Y$_{2}$S (space group P4/nmm), on the lattice of Sc2S / SG4 / density of states within about 0.2 eV of the Fermi level: 0.804 states/eV per atom
LaNiAl4Ge2 (space group R-3m) / DFT-PBEsol / density of states within about 0.2 eV of the Fermi level: 0.234 states/eV per atom
KAgBiCl6 (space group C2) / MS1 (remark: doubtful: the average over energy may be far from the value at the Fermi level itself, and can even change the other way) / density of states within about 0.2 eV of the Fermi level: 0.604 states/eV per atom
Ta$_{3}$NbC$_{2}$ (space group Pm) / DFT-PBEsol / density of states within about 0.2 eV of the Fermi level: 0.262 states/eV per atom / shear modulus (Hill average): 141.2 GPa / Young's modulus (Hill average): 359.4 GPa / Drude plasma energy (mean over directions): 3.321 eV / resistivity times mean free path, ρλ (mean over directions): 24.16 10⁻¹⁶ Ω m² / Poisson's ratio (Hill average): 0.273
rock-salt cadmium monoxide / DFT-PBEsol / density of states within about 0.2 eV of the Fermi level: 0.242 states/eV per atom / mean Fermi velocity: 2.339 10⁵ m/s
Fe$_{2}$SnGe (space group P4/mmm) / DFT-HSE06 / density of states within about 0.2 eV of the Fermi level: 0.155 states/eV per atom
MnGe (space group P6/mmm), on the lattice of MnSn / DFT (LDA) / density of states within about 0.2 eV of the Fermi level: 0.620 states/eV per atom / spin polarisation near the Fermi level: -22.51 % / largest spin moment on one atom: 2.175 μB; vs measured: unstrained MnGe (B20 cubic, P213): ordered moment = 1.83 μB (for Mn, 10 K, neutron powder diffraction)
CaLa$_{2}$Zn (space group P4/mmm), +0.8% biaxial strain in the (100) plane / PBEsol+D3(BJ) / density of states within about 0.2 eV of the Fermi level: 0.924 states/eV per atom / mean Fermi velocity: 2.559 10⁵ m/s / energy relative to the unstrained cell: 0.415 meV/atom / mean in-plane stress, positive in tension: 0.333 GPa
SnGe (space group P63mc), -0.5% uniaxial strain along [0001] / DFT-HSE06 / density of states within about 0.2 eV of the Fermi level: 0.010 states/eV per atom
InB$_{3}$P$_{2}$Sb$_{2}$ (space group Cmm2) / DFT-HSE06 / density of states within about 0.2 eV of the Fermi level: 0.344 states/eV per atom
MoTi$_{3}$C$_{4}$ (space group I4/mmm) / rev-vdW-DF2 / density of states within about 0.2 eV of the Fermi level: 0.304 states/eV per atom
BaAuIn (space group P$\bar{6}$m2) / DFT-PBEsol / density of states within about 0.2 eV of the Fermi level: 0.625 states/eV per atom / mean Fermi velocity: 5.520 10⁵ m/s / shear modulus (Hill average): 14.05 GPa / Young's modulus (Hill average): 37.91 GPa / elastic constant C11: 79.64 GPa / elastic constant C12: 54.61 GPa
LaEuPo$_{2}$ (space group P4/mmm), +1.5% shear strain between [001] and [100] / HSEsol / density of states within about 0.2 eV of the Fermi level: 0.324 states/eV per atom / spin polarisation near the Fermi level: 3.22 % / largest spin moment on one atom: 6.988 μB / energy relative to the unstrained cell: 0.344 meV/atom / shear stress: 0.203 GPa
Mg$_{3}$PdZn$_{2}$ (space group P4/mmm) / DFT-r2SCAN / density of states within about 0.2 eV of the Fermi level: 0.265 states/eV per atom / Drude plasma energy (mean over directions): 7.125 eV / Drude plasma energy (in the basal plane): 7.332 eV / Drude plasma energy (along c): 6.690 eV / resistivity times mean free path, ρλ (mean over directions): 11.60 10⁻¹⁶ Ω m² / resistivity times mean free path, ρλ (in the basal plane): 11.24 10⁻¹⁶ Ω m²
Au$_{3}$InAl$_{2}$ (space group P4/mmm) / LDA (VWN) / density of states within about 0.2 eV of the Fermi level: 0.349 states/eV per atom
AgPtNiZn (space group I-4m2), on the lattice of MgPtNiZn / HSE12 / density of states within about 0.2 eV of the Fermi level: 0.224 states/eV per atom / spin polarisation near the Fermi level: -3.92 % / largest spin moment on one atom: 0.959 μB
PdNiAuIn (space group Pmmm), -2% biaxial strain in the (001) plane / AM05 / density of states within about 0.2 eV of the Fermi level: 0.288 states/eV per atom / energy relative to the unstrained cell: 9.703 meV/atom / mean in-plane stress, positive in tension: -5.401 GPa
Ti3Pt2PdZn2Al (space group Amm2) / AM05 / density of states within about 0.2 eV of the Fermi level: 0.629 states/eV per atom
LaAuF$_{6}$ (space group Fm$\bar{3}$m) / rev-vdW-DF2+U+SOC / density of states within about 0.2 eV of the Fermi level: 0.904 states/eV per atom
Sc3N2 (space group P-3m1), +1% biaxial strain in the (0001) plane / DFT-HSE06 / density of states within about 0.2 eV of the Fermi level: 0.263 states/eV per atom / energy relative to the unstrained cell: 3.307 meV/atom / mean in-plane stress, positive in tension: 3.680 GPa
Pt$_{5}$InAl$_{4}$ (space group P4/mmm), on the lattice of Rh5InAl4 / DFT-PBEsol / density of states within about 0.2 eV of the Fermi level: 0.305 states/eV per atom
TiHfNiAu (space group P4mm) / optB88-vdW / density of states within about 0.2 eV of the Fermi level: 0.657 states/eV per atom / mean Fermi velocity: 3.315 10⁵ m/s
V$_{4}$Ni (space group C2/m) / AM05 / density of states within about 0.2 eV of the Fermi level: 1.129 states/eV per atom
Ta$_{4}$GaSiN$_{2}$ (space group P$\bar{6}$m2) / DFT-HSE06 / density of states within about 0.2 eV of the Fermi level: 0.301 states/eV per atom